First-principles data

[r²SCAN] rhombohedral CdIrF6 in R-3: volume per atom = 14.0 Å³/atom
[GGA-PBEsol] tetragonal MgLa3Y2 in P4/mmm: volume per atom = 31.9 Å³/atom
[r²SCAN] cubic tellurium in Pm-3m, at 3 gigapascals: volume per atom = 30.9 Å³/atom [measured: Te (P3121) at ambient pressure: volume 33.94 Å³/atom (diffraction)]
[HSE] cubic Ba2GdSbO6 in Fm-3m: volume per atom = 15.3 Å³/atom
[MACE-MPA-0 (machine-learned potential)] monoclinic Li2ZnSiS2Se2 in C2: volume per atom = 21.2 Å³/atom
[SOGGA] tetragonal Zr2AgGa in P4/mmm: volume per atom = 18.4 Å³/atom
[MACE-MPA-0 (machine-learned potential)] orthorhombic WMoRuCu in Pmm2: volume per atom = 14.5 Å³/atom
[r²SCAN+D3(BJ)-ATM] Na2PdPtP2S8 in Fmmm: volume per atom = 23.0 Å³/atom
[r²SCAN] orthorhombic Pb2Nb2O7 in Cmc2_1: volume per atom = 14.3 Å³/atom
[SG4] hexagonal Zr2InZn6 in P6/mmm: volume per atom = 17.0 Å³/atom
[r²SCAN+rVV10] HfZrTaN3 in C2/c: volume per atom = 11.3 Å³/atom
[PET-OMat-S (machine-learned potential)] rutile-type zirconium(IV) oxide: volume per atom = 13.1 Å³/atom [measured: ZrO2 (P21/c): volume 11.72 Å³/atom (diffraction)]
[r²SCAN] tetragonal NaCd2GaO4 in I-42m: volume per atom = 14.5 Å³/atom
[GGA-PBEsol] BaSn2O3 in C2/c: volume per atom = 20.3 Å³/atom
[GGA-PBEsol] orthorhombic Ni5Al3 in Cmmm, (010) in-plane biaxial strain of +3%: volume per atom = 11.6 Å³/atom
[HSE] orthorhombic ordered Hf2Nb2Al0.5In0.5 in Cmmm: volume per atom = 19.8 Å³/atom